First-principles data

## FeBaO3 (I4/mmm)
HSE results
atomic volume: 12.5 Å³ per atom
measured: FeBaO3 (R3m): volume = 13.08 Å³/atom (293 K, diffraction)

## ScThO3 (Pnma)
r²SCAN+rVV10 results
theoretical density: 8.13 g/cm^3
signed distance to the hull of all other phases (positive above): 226 meV atom⁻¹
E_coh: 7.47 eV atom⁻¹
electronic density of states at the Fermi level N(E_F): 0.18 per eV per atom

## VCu2Br5 (I4/m)
r²SCAN results
largest atom-resolved magnetic moment: 2.20 μB
μ_0M: 0.12 T
magnitude of the spin polarisation P at the Fermi energy: 100 %
magnetic energy difference ΔE = E_other − E_FM (lowest-energy other order): 42.7 meV per magnetic atom

## Al4RhRu3Sc2 (P4/mmm)
r²SCAN results
atomic volume: 14.8 Å³ per atom

## TiMgCu2O4 (P2/c)
r²SCAN results
net magnetization: 0.00 μB per atom

## NaSiAsTe (Pca21)
r²SCAN results
shear modulus G: 10 GPa
Young's modulus (Y): 26 GPa

## SnAg4Pd2 (Cmmm), (131) face
r²SCAN+rVV10 results
surface formation energy: 1.37 J m⁻²

## Mg7Sc14Ti2Te28Se4 (Cm)
r²SCAN+rVV10 results
heat of formation: -1.29 eV atom⁻¹